formula, symmetry, theory, remark, magnetic moment per atom [μB/atom], lab value
MnGa4, "Im-3m, No. 229", rVV10, in its own antiferromagnetic order, 0.00, -
spinel cobalt chromite, "Fd-3m, No. 227", PBEsol, -, 0.00, saturation moment per atom 0.0257 μB (spinel)
spinel CdCr2Se4, Fd-3m, revTPSS, -, 0.86, "net moment 0.857 μB/atom (at a low temperature, by SQUID magnetometry, on a polycrystal)"
B2 GdRh, -, r2SCANh, -, 3.44, GdRh (phase not stated): saturation moment per atom 3.3 μB (4.2 K)
B2 HfRu, -, vdW-DF-cx, -, 0.00, -
MnV2O4, "Fd-3m, No. 227", LDA, -, 0.43, "saturation moment per atom 0.3 μB (spinel, 4.2 K)"
MnWO4, P2/c, PBEsol, in its own antiferromagnetic order, 0.00, -
orthorhombic perovskite terbium orthoferrite, -, revPBE+D3, in its own antiferromagnetic order; 4f moments left out, 0.00, -
marcasite iron ditelluride, -, HSEsol, -, 0.00, -
brunogeierite (iron orthogermanate), -, vdW-DF2, -, 1.14, -
γ-TiAl, P4/mmm, rVV10, -, 0.00, -
Heusler Ru2MnGa, -, MS2, in its own antiferromagnetic order, 0.00, -
trinickel silicide, "Pm-3m, No. 221", optB86b-vdW, -, 0.00, -
SrFe12O19, P63/mmc, BLYP, in its own antiferromagnetic order, 0.00, saturation moment per atom 0.644 μB (magnetoplumbite)
barium manganite, "P6_3mc, No. 186", vdW-DF-cx, in its own antiferromagnetic order, 0.00, -
C15 LaRu2, -, AM05, -, 0.00, -
filled skutterudite CaFe4Sb12, -, B3LYP, in its own antiferromagnetic order, 0.00, -
Ru2MnGe, Fm-3m, PBE0, in its own antiferromagnetic order, 0.00, -
ScOs2, "P6_3/mmc, No. 194", LAK, -, 0.08, -
B27 iron monoboride, -, optB86b-vdW, -, 0.57, saturation moment per atom 0.56 μB (extrapolated to 0 K)
skutterudite CeOs4P12, -, B3LYP, in its own antiferromagnetic order, 0.00, -
FeB-type manganese monoboride, "Pnma, No. 62", AM05, -, 0.86, saturation moment per atom 0.96 μB
MnP-type chromium arsenide, -, r2SCAN+rVV10, in its own antiferromagnetic order, 0.00, "CrAs (zincblende, F-43m): saturation moment per atom 1.5 μB (film, 300 K, epitaxial on GaAs(001), field in plane, SQUID magnetometry)"
UB2, P6/mmm, SCAN, -, 0.00, -
β-FeSe, P4/nmm, B3LYP, in its own antiferromagnetic order, 0.00, -
CuSO4·5H2O, P-1, r2SCANh, -, 0.05, -
vanadium(III) chloride, "R-3, No. 148", vdW-DF3-opt2, -, 0.50, -
tetragonal cerium dicarbide, -, PBEsol, -, 0.00, -
Na2MnGe2Se6, "I4/mcm, No. 140", vdW-DF-cx, in its own antiferromagnetic order, 0.00, -
TaFe2, P63/mmc, r2SCAN+rVV10, -, 1.42, -
Ce6Si4S17, P-1, LDA, -, 0.22, -
cerium tritelluride, "Cmcm, No. 63", HSE06+D3, -, 0.25, -